{"formula": "MgSc", "sg": "No. 166", "xc": "LAK", "calculated bandgap [eV]": 0.00}
{"formula": "wurtzite AlP", "xc": "HSE06@PBE", "calculated bandgap [eV]": 2.68, "experiment": "AlP (zincblende, F-43m): band gap = 2.45 eV (298 K, indirect)"}
{"formula": "GeSi₅", "sg": "No. 119", "xc": "DFT-PBE", "calculated bandgap [eV]": 0.58}
{"formula": "AlN", "case": "under 10 GPa", "xc": "HSE06@PBE", "calculated bandgap [eV]": 5.97, "experiment": "AlN (wurtzite, P63mc) at ambient pressure: band gap = 6.0 eV (300 K)"}
{"formula": "YAlN2", "sg": "P3m1", "xc": "rSCAN", "calculated bandgap [eV]": 2.26}
{"formula": "fergusonite YNbO₄", "xc": "DFT-PBEsol", "calculated bandgap [eV]": 3.55, "experiment": "band gap = 4.1 eV (powder, absorption edge and luminescence excitation)"}
{"formula": "CoAl3", "sg": "P4/mmm", "xc": "vdW-DF-C09", "calculated bandgap [eV]": 0.00}
{"formula": "Y3GaN4", "sg": "P-4m2", "case": "on the lattice of In3GaN4", "xc": "B3LYP", "calculated bandgap [eV]": 2.96}
{"formula": "AlBNP", "sg": "No. 156", "xc": "WC", "calculated bandgap [eV]": 1.15}
{"formula": "rocksalt ZrN", "case": "(001) in-plane biaxial strain of -1.5%", "xc": "DFT-PBEsol", "calculated bandgap [eV]": 0.00, "experiment": "unstrained ZrN (NaCl type, Fm-3m): band gap = 0 eV (a metal, no gap)"}
{"formula": "TlI", "sg": "Fm-3m", "xc": "PBE0", "calculated bandgap [eV]": 3.01, "experiment": "TlI (Cmcm): band gap = 2.79 eV"}
{"formula": "InAlP₂", "sg": "No. 156", "case": "keeping the GaAlP₂ lattice", "xc": "DFT (LDA)", "calculated bandgap [eV]": 1.18, "experiment": "Al0.5In0.5P (alloy, F-43m): smallest direct gap = 2.69 eV (film, 5 K)"}
{"formula": "vacancy-ordered double perovskite Rb₂PdBr₆", "xc": "HSE06@PBE", "calculated bandgap [eV]": 1.43}
{"formula": "RhAl3", "sg": "P-6m2", "xc": "DFT (r2SCAN)", "calculated bandgap [eV]": 0.00}
{"formula": "cuprite (Cu₂O)", "case": "+0.5% [001] uniaxial strain", "xc": "GW (G₀W₀@PBEsol)", "calculated bandgap [eV]": 1.29, "experiment": "unstrained Cu2O (Pn-3m): band gap = 2.0 eV (bulk)"}
{"formula": "Al₂BAs₃", "sg": "No. 119", "case": "keeping the Al₂BP₃ lattice", "xc": "DFT-PBE", "calculated bandgap [eV]": 0.51}
{"formula": "LaNi₂P₂", "sg": "No. 139", "case": "keeping the CaNi₂P₂ lattice", "xc": "DFT-PBEsol", "calculated bandgap [eV]": 0.00, "experiment": "unstrained LaNi2P2 (I4/mmm): band gap = 0 eV (a metal, no gap)"}
{"formula": "rocksalt CaS", "case": "under 3 GPa", "xc": "GW (G₀W₀@PBE)", "calculated bandgap [eV]": 3.88, "experiment": "CaS (NaCl type, Fm-3m) at ambient pressure: band gap = 4.43 eV (single crystal, 2 K, indirect, X conduction band to Γ valence band)"}
{"formula": "fluorite-type SrCl₂", "sg": "No. 225", "case": "-3% [111] uniaxial strain", "xc": "GW (G₀W₀@PBE)", "calculated bandgap [eV]": 7.69, "experiment": "unstrained SrCl2 (Fm-3m): band gap = 7.5 eV"}
{"formula": "InP", "case": "-3% [001] uniaxial strain", "xc": "hybrid DFT (HSE06)", "calculated bandgap [eV]": 1.40, "experiment": "unstrained InP (zincblende, F-43m): band gap = 1.41 eV (0 K)"}
{"formula": "Pb2MgWO6", "sg": "Fm-3m", "xc": "DFT-PBEsol", "calculated bandgap [eV]": 2.41}
{"formula": "NaCl", "case": "-0.8% [110] uniaxial strain", "xc": "DFT-PBEsol", "calculated bandgap [eV]": 5.01, "experiment": "unstrained NaCl (NaCl type, Fm-3m): band gap = 8.5 eV"}
{"formula": "InAl2P2Sb", "sg": "P3m1", "case": "on the lattice of InAl2P2As", "xc": "HSEsol", "calculated bandgap [eV]": 0.00}
{"formula": "wurtzite InN", "sg": "P63mc", "xc": "HSE06+D3(BJ)", "calculated bandgap [eV]": 0.72, "experiment": "band gap = 0.7 eV (300 K, direct)"}
{"formula": "w-BN", "sg": "P63mc", "case": "+3% shear strain between [1-100] and [0001]", "xc": "HSE03", "calculated bandgap [eV]": 6.22, "experiment": "unstrained BN (hexagonal, P63/mmc): band gap = 5.97 eV (single crystal)"}
{"formula": "AlAs", "case": "under 6 GPa", "xc": "hybrid DFT (HSE06)", "calculated bandgap [eV]": 2.01, "experiment": "AlAs (F-43m) at ambient pressure: band gap = 2.23 eV"}
{"formula": "Li₈TeO₃", "sg": "No. 221", "xc": "DFT-PBE", "calculated bandgap [eV]": 1.70}
{"formula": "CuAg₃Br₄", "sg": "No. 221", "xc": "GFN1-xTB (tight binding)", "calculated bandgap [eV]": 1.56}
{"formula": "MgCaO₂", "sg": "No. 166", "xc": "PBE0@PBE", "calculated bandgap [eV]": 6.87}
{"formula": "MgZnO2", "sg": "P-4m2", "case": "+2% biaxial strain in the (100) plane", "xc": "GW (G₀W₀@PBEsol)", "calculated bandgap [eV]": 3.56, "experiment": "Mg0.5Zn0.5O (alloy): band gap = 4.5 eV (film)"}
{"formula": "Sc2GaN3", "sg": "P-3m1", "xc": "DFT-PBEsol", "calculated bandgap [eV]": 0.69}
{"formula": "GeSiO₄", "sg": "No. 82", "xc": "DFT (r2SCAN)", "calculated bandgap [eV]": 5.51}